TM gives CSe2 [P42/mnm] (remark: doubtful) a mean electron mass of 1.06 electron masses. r2SCAN+D3(BJ) gives Bi3SbS2Te4 [R3m, #160] (-1.2% biaxial strain parallel to (0001)) a volume of 31 Å³ per atom. r²SCAN predicts that Cu2HgSnS4 [I-42m] (at 6 GPa) has an onset of strong absorption (10 per μm) of 1.630 eV, a reflectance at 589 nm of 28.00 %, a refractive index at 589 nm of 2.902, an extinction coefficient at 589 nm of 0.947, a refractive index at 193 nm of 2.125 and an extinction coefficient at 193 nm of 1.546. HSE06+D3 gives C4H4N2O3 [P-1] (at 1.5 GPa) a lattice constant a of 4.460 Å, a lattice constant b of 6.936 Å, a lattice constant c of 7.080 Å, a density of 1.960 g/cm³, a mean distance to the nearest neighbour of 1.120 Å and a shortest distance from N to its first shell of neighbours of 1.032 Å. In experiments on C4H4N2O3 (P-1), a = 4.62, b = 7.049, c = 7.345 Å (single crystal, 150 K, single-crystal X-ray diffraction, on the paper's own axes). r²SCAN gives pyrochlore Y2V2O7 (pressurized to 1.5 GPa) a volume of 11 Å³ per atom. PET-OMat-S (machine-learned potential) predicts that silver [Fm-3m, #225] has a longitudinal speed of sound in a polycrystal of 3.409 km/s, a transverse speed of sound in a polycrystal of 1.476 km/s and an elastic Debye temperature of 189.9 K. When it is measured, the longitudinal speed of sound is 3600 m/s (typical value), the transverse speed of sound is 1.66 km/s (polycrystal) and the Debye temperature is 225 K (fcc). HSE06 gives Cu2HgSiS2TeSe [P1, #1] a computed band gap of 1.2 eV. PET-OMAD-S (machine-learned potential) gives CdZrN2 [I41/amd] (+1% uniaxial strain along [001]) a volume of 13 Å³ per atom. PBEsol gives BaIrIn2 [Cmcm] (at 3 GPa) a volume of 24 Å³ per atom. Measurements on BaIrIn2 (Cmcm) at ambient pressure find a volume of 25.71 Å³/atom (diffraction). EAM (force field) gives Fe7Co2Al3 [C2/m, #12] (remark: without LO-TO splitting) a top optical phonon of 352 cm⁻¹. PBEsol predicts that kesterite copper cadmium tin selenide [I-4, #82] has a volume of 24 Å³ per atom. In the lab, Cu2CdSnSe4 (I-42m) shows a volume of 24.26 Å³/atom (diffraction). GLLB-SC predicts that BaSiS3 [C2/m, #12] (keeping the BaSiSe3 lattice) has a computed smallest direct gap of 5.482 eV.